{"formula": "CuPt-ordered In2PAs", "sg": "R3m", "case": "(11-20) surface, 8.5 Å film", "xc": "PBE+D3(BJ)", "remark": "doubtful: it includes the strain energy of another functional's geometry", "surface energy [J/m²]": 0.7}
{"formula": "ordered LiTa0.5Nb0.5O3", "sg": "R3, #146", "xc": "r2SCAN", "cell volume per atom [Å³ per atom]": 11}
{"formula": "LaRu2Si2", "sg": "I4/mmm, #139", "case": "(100) facet, 8.4 Å film", "xc": "PBEsol", "density of states N(E) averaged over approximately E_F ± 0.2 eV [states/eV per atom]": 0.745}
{"formula": "CaHfNP", "sg": "R3m, #160", "case": "(11-20) facet, 7.0 Å film", "xc": "LDA", "ionization potential (IP) [eV]": 3.8}
{"formula": "Cs2MnF6", "sg": "Fm-3m, #225", "case": "v_Cs^{×} center, 36-atom cell", "xc": "PBE+U", "net spin magnetisation per cell [Bohr magnetons]": 11, "maximum local spin moment [Bohr magnetons]": 2.740}
{"formula": "CuAu-ordered Ga2PAs", "sg": "P-4m2", "case": "neutral H interstitial, under +1% of biaxial strain in the (001) plane, 32-atom cell, from the pure elements", "xc": "WC", "remark": "doubtful: it includes the strain energy of another functional's geometry", "formation enthalpy [eV]": 1.5}
{"formula": "fcc Ti", "case": "(001) facet, 8.2 Å film", "xc": "WC", "remark": "doubtful: it includes the strain energy of another functional's geometry", "surface energy [J/m²]": 1.8, "lab value": "Ti (phase not stated): mean surface energy = 1.69 J/m² (at melting point)"}
{"formula": "BAs", "case": "Al_B center in a sheet, 1 in 16", "xc": "HSEsol", "remark": "doubtful: the step to a band edge, which was taken from another method's bands, may not hold here", "electron affinity χ [eV]": 3.8}
{"formula": "MgCdZnS3", "sg": "P3m1, #156", "case": "Br_S center (next to 3 Cd and 3 Zn), 1 in 12", "xc": "PBEsol", "calculated maximum gap around the Fermi energy [eV]": 0.728, "calculated energy of the lowest unoccupied state relative to the highest occupied state [eV]": 0.000}
{"formula": "ordered Sn1.5Ge1.5N4", "sg": "P-6, #174", "xc": "PBEsol", "cell length a [Å]": 8.412, "unit-cell edge length c [Å]": 3.243, "density [g/cm3]": 5.732, "mean nearest-neighbour (NN) spacing [Å]": 1.897, "average bond length from Sn to its 4 closest atoms [Å]": 2.028}
{"formula": "TiRuSi", "case": "(001) film, about 7 Å thick (on the ordered crystal's own axes), with Al for the outermost Si", "xc": "LDA", "E_vac − E_F [eV]": 3.9}
{"formula": "LiZnP", "case": "(110) film, about 14 Å thick, with In for the outermost Li", "xc": "HSE06@PBE", "calculated band-gap energy [eV]": 1.4}
{"formula": "WC-type MoN", "sg": "P-6m2, #187", "case": "(11-20) facet, 7.1 Å film", "xc": "PBE", "total density of states (TDOS) at E_F [states/eV per atom]": 0.678}
{"formula": "orthorhombic GeS", "sg": "Pnma", "case": "sheet, 4 layers", "xc": "vdW-DF-cx", "ionization potential (IP) [eV]": 5.0, "lab value": "GeS (orthorhombic (GeS-type, Pnma)): ionisation energy = 5.7 eV (photoemission)"}
{"formula": "Heusler VMn2Al", "sg": "Fm-3m", "case": "(110) surface, 6.1 Å film", "xc": "PBE", "remark": "doubtful", "E_vac − E_F [eV]": 4.8}
{"formula": "WTi3N4", "sg": "P-3m1, #164", "case": "v_Ti^{×} center (site 2 of 2), 32-atom cell", "xc": "r2SCAN", "density of states N(E) averaged over approximately E_F ± 0.4 eV [states/eV per atom]": 0.386}
{"formula": "PtSe2", "case": "sheet", "xc": "PW91", "ionization potential (IP) [eV]": 5.8}
{"formula": "Sr3P4", "sg": "Cc", "case": "S substituting for P (8-fold site), 1 in 16", "xc": "r2SCAN", "cell length a [Å]": 5.801, "b [Å]": 17.34, "unit-cell edge length c [Å]": 7.867, "average bond length at the dopant site (2 nearest neighbors) [Å]": 2.543, "volumetric strain based on volume per atom [%]": 0.571}
{"formula": "ordered AlP0.5As0.5", "sg": "R3m, #160", "xc": "PBEsol", "electron effective mass m* [m₀]": 0.31}
{"formula": "MgZnSe2", "sg": "P63mc", "case": "Cu substituting for Zn, 25% Cu", "xc": "HSE06", "remark": "doubtful: the moment doesn't fit the electron count, so bands are partly filled on this k-mesh", "calculated maximum gap around the Fermi energy [eV]": 1.253, "calculated energy of the lowest unoccupied state relative to the highest occupied state [eV]": 0.000, "net spin magnetisation per cell [Bohr magnetons]": 0.750, "maximum local spin moment [Bohr magnetons]": 0.236}
{"formula": "FeMo2Ni2", "sg": "C2/m, #12", "xc": "LDA", "remark": "not the ground state", "net magnetic moment μ [μB/atom]": 0.4}
{"formula": "TiCu", "sg": "Amm2, #38", "xc": "PBEsol", "remark": "doubtful: it includes the strain energy of another functional's geometry", "ΔE_f [eV/atom]": 0.0, "lab value": "TiCu (P4/nmm): formation enthalpy = -22.25 kJ/mol, or -0.1153 eV/atom (calorimetry)"}
{"formula": "AlTaO4", "sg": "C2/m", "case": "(100) surface, 5.8 Å film", "xc": "PBEsol", "surface energy [J/m²]": 0.7}
{"formula": "C15 TaCo2", "sg": "Fd-3m", "case": "Mo substituting for Ta, 25% Mo", "xc": "PBE", "remark": "doubtful", "net spin magnetisation per cell [Bohr magnetons]": 2.288}